Calculated properties

crystal	space group	case	experimental value	functional	remark	result
molybdenum manganese nitride (Mo3MnN4)	P2/m	-	-	PBEsol	-	magnetic moment 0.16 μ_B/atom
Ta2O5	Pmmn	-	Ta2O5 (Pmmm): volume = 12.73 Å³/atom (diffraction)	PBEsol	-	average volume per atom 13.8 Å3/atom
cubic perovskite rubidium zinc fluoride	-	+1.5% biaxial strain in the (111) plane, other dimensions held	-	PBE	-	electron effective mass m* 0.42 mₑ
manganese(III) phosphate	Cmcm	-	-	PBE	-	formation energy from the elements -1.99 eV atom⁻¹
lanthanum yttrium copper antimonide (LaYCu2Sb4)	P4mm	-2.4% uniaxial strain along [100]	-	r²SCAN	-	unit cell dimension c 10.45 Å; calculated density 7.337 g/cc; average nearest-neighbor distance 2.877 Å; minimum first-shell coordination distance d_min of Y 3.175 Å; distance from Y to its farthest first-shell neighbor 3.361 Å; ⟨ε_⊥⟩ 0.837 %
Ba2ZrTiO6	Fm-3m	-	-	PBEsol	-	lowest optical phonon frequency at Γ (imaginary shown as negative) 110.0 cm-1; mean clamped-ion dielectric constant 5.683; zero-frequency electronic refractive index (directional average) 2.384; birefringence Δn (n_e − n_o) 0.000
ordered SnS0.25Se0.75	P-1	-	-	r2SCAN+rVV10	doubtful: the k-mesh, or the interpolation on it, may be too coarse	energy relative to the Pm ordering -0.741 meV atom⁻¹
corderoite (Hg3S2Cl2)	I213	at 4 GPa	Hg3S2Cl2 (I213) at ambient pressure: optical gap = 3.2 eV	AM05	-	theoretical direct gap E_g,dir 2.115 eV
ordered Mg0.375Zn0.625O	Pm	+2% uniaxial strain along [001]	-	PBEsol	-	average volume per atom 11.9 Å3/atom
HfNbCr2Mo4 intermetallic	P4/mmm	-	-	rSCAN	doubtful: it includes the strain energy of another functional's geometry	formation energy from the elements 0.15 eV atom⁻¹
InGaN2	P3m1	+1.5% uniaxial strain along [1-100]	In0.5Ga0.5N (alloy, wurtzite, P63mc): band gap = 1.75 eV (film, 295 K, optical absorption)	GW (G₀W₀@PBEsol)	-	theoretical bandgap 0.93 eV
CoZnO2	P3m1	+1.5% biaxial strain in the (0001) plane, other dimensions held	-	PBE	not the ground state	average nearest-neighbor distance 2.002 Å; minimum first-shell coordination distance d_min of O 1.998 Å; distance from O to its farthest first-shell neighbor 2.024 Å
lead zinc sulfide (PbZnS2)	I4/mcm	-	-	LDA	-	theoretical bandgap 0.00 eV
ScTaV2Re2	Imm2	-	-	MACE-MPA-0 (machine-learned potential)	-	G_VRH 60.34 GPa; Hill-averaged Young's modulus 165.0 GPa
cesium rubidium hafnium iodide (CsRbHfI6)	F-43m	-	-	MACE-MPA-0 (machine-learned potential)	-	average volume per atom 47.3 Å3/atom
ordered HfSe1.5Te0.5	P3m1	-	-	PBE+D3(BJ)	-	average volume per atom 25.3 Å3/atom
rock-salt CaSe	Fm-3m	-	highest zone-centre phonon = 168 cm⁻¹ (single crystal, infrared reflection)	revPBE	without LO-TO splitting	highest optical phonon frequency at Γ 160 cm-1
Ca5Ge3H	I4/mcm	+2.25% shear strain between [100] and [001]	-	PBE+D3(BJ)	doubtful	average DOS within approximately ±0.4 eV of the Fermi level 0.423 states/eV per atom
titanium tantalum niobium carbide (TiTaNbC3)	P-3m1	P-3m1 order with 33% unlike pairs	-	PBEsol	-	formation energy from the elements -0.77 eV atom⁻¹
ordered Ge0.25Si0.75	P2/m	-2.4% biaxial strain in the (100) plane, other dimensions held	-	r²SCAN	-	average nearest-neighbor distance 2.328 Å; minimum first-shell coordination distance d_min of Si 2.320 Å; distance from Si to its farthest first-shell neighbor 2.359 Å
Cd3SSe2	Cm	-1.5% uniaxial strain along [001]	-	SCAN	-	theoretical bandgap 1.11 eV
WGeSi	Cm	-	-	PBEsol	-	average volume per atom 14.2 Å3/atom
tin titanium tantalum oxide (Sn2TiTaO6)	Pmm2	+1% biaxial strain in the (001) plane	-	optB88-vdW	-	average volume per atom 13.3 Å3/atom
ScLuTi2O6	P-3m1	-	-	vdW-DF-C09	-	magnetic moment 0.11 μ_B/atom
tungsten titanium oxide (WTi3O8)	C2/m	-	-	LDA	-	average DOS within approximately ±0.4 eV of the Fermi level 0.470 states/eV per atom; highest spin moment of any atom 0.000 μ_B
rubidium lead tin iodide (Rb2PbSnI6)	P4/mmm	-	-	PET-MAD-S 1.6 (machine-learned potential)	-	lowest optical phonon frequency at Γ (imaginary shown as negative) -29.74 cm-1
rock-salt LaSe	Fm-3m	at 6 GPa	-	PET-OMat-S (machine-learned potential)	without LO-TO splitting	highest optical phonon frequency at Γ 201 cm-1
ordered Ga0.5Al0.5P0.5Sb0.5	P3m1	-	-	LDA	-	lowest optical phonon frequency at Γ (imaginary shown as negative) 60.22 cm-1
GeSiO4	Cmmm	-	-	revPBE	-	theoretical direct gap E_g,dir 2.692 eV
vanadium niobium oxide (VNbO4)	P-4m2	-	-	SCAN	doubtful: it includes the strain energy of another functional's geometry	formation energy from the elements -2.67 eV atom⁻¹
CrFeB4	P-6m2	-	-	TPSS	-	average DOS within approximately ±0.2 eV of the Fermi level 0.469 states/eV per atom
lead bismuth tantalum oxide (Pb2BiTaO6)	R-3	+2% uniaxial strain along [11-20]	-	PBE	-	average volume per atom 15.6 Å3/atom